Compound & Symmetry & Case & Method & Remark & E$_{vac}$ − E$_{CBM}$ [eV] & expt. \\
\hline
α-cristobalite germanium(IV) oxide(001) surface & - & 9.0 Å thick film & HSE06@PBE & - & 5.64 & - \\
cubic aluminium arsenide(110) surface & - & 10.1 Å thick film & GGA-PBEsol & - & 4.60 & AlAs (F-43m): electron affinity = 3.5 eV (300 K) \\
AlBN$_2$(11$\bar{2}$0) surface & R3m & 4.3 Å thick film & GGA-PBEsol & - & 3.83 & - \\
BiBr3 & C2/m & sheet, 2 layers & r2SCAN+D3(BJ) & - & 4.13 & - \\
zinc-blende CdS & F-43m & (110) surface, 12.4 Å film & HSE & - & 4.03 & CdS (P63mc): electron affinity = 4.5 eV \\
LiAlS$_2$ (lithium aluminum disulfide) & P3m1 & (11$\bar{2}$0) face, 9.4 Å thick film & HSE03 & - & 3.48 & - \\
SiC$_3$(11$\bar{2}$0) surface & R3m & 5.6 Å thick film & HSE06@PBE & - & 4.36 & - \\
zinc-blende boron monophosphide(110) surface & - & 14.4 Å thick film & GGA-PBE & - & 5.15 & - \\
cubic CoSe2 & Pa-3 & (001) surface, 5.8 Å film & GGA-PBE & - & 4.56 & - \\
InN & F-43m & (110) surface, 3.5 Å film & GGA-PBE & - & 4.24 & InN (P63mc): electron affinity = 5.8 eV (approximate value) \\
Mg2CdZnO4 & P3m1 & (11-20) surface, 6.6 Å film & PBE+D3 & - & 4.00 & - \\
chalcopyrite silver gallium disulfide(110) surface & - & 4.0 Å thick film & HSE06@PBE & - & 3.43 & - \\
zinc-blende GaP & F-43m & (110) surface, 7.7 Å film & GGA-PBE & - & 4.08 & electron affinity = 3.74 eV ((110) face, photoemission ionisation energy less the band gap) \\
rock-salt lead monotelluride(001) surface & - & 6.4 Å thick film & GGA-PBEsol & - & 3.37 & PbTe (Fm-3m): electron affinity = 4.6 eV \\
3C-carborundum(110) surface & F$\bar{4}$3m & 6.2 Å layer with hydrogen surface passivation & HSE06@PBE & - & 2.34 & - \\
cinnabar-type HgSe & P3121 & (10-10) surface, 13.5 Å film & LDA & - & 5.00 & - \\
YTlS$_2$(11$\bar{2}$0) surface & R$\bar{3}$m & 5.9 Å thick film & HSE06@PBE & - & 2.85 & - \\
Si2GeSn & R3m & (11-20) surface, 8.1 Å film, hydrogen-capped & GGA-PBEsol & - & 3.53 & - \\
tetragonal bismuth(III) oxybromide & - & two-dimensional crystal, 2L & PBEsol+D3 & - & 4.93 & - \\
ordered Ga$_{0.8}$Al$_{0.2}$P(100) surface & Imm2 & 7.8 Å thick film & HSE06@PBE & doubtful: the k-points may have missed a band edge, or a crossing of bands & 3.88 & - \\
ordered Mg$_{0.25}$Cd$_{0.75}$S$_{0.5}$Te$_{0.5}$(11$\bar{2}$0) surface & R3m & 6.5 Å thick film & GGA-PBE & - & 3.61 & - \\
SnO (tin(II) oxide) & Pmn2$_1$ & two-dimensional crystal, 3L & PBE+D3(BJ) & - & 3.29 & SnO (P4/nmm): electron affinity = 3.8 eV (printed film about 4 nm thick, UPS) \\
1T-hafnium(IV) sulfide & - & two-dimensional crystal, 2L & LDA & - & 5.58 & - \\
ordered SnS$_{0.5}$Se$_{1.5}$ & - & two-dimensional crystal & r²SCAN & doubtful & 5.33 & - \\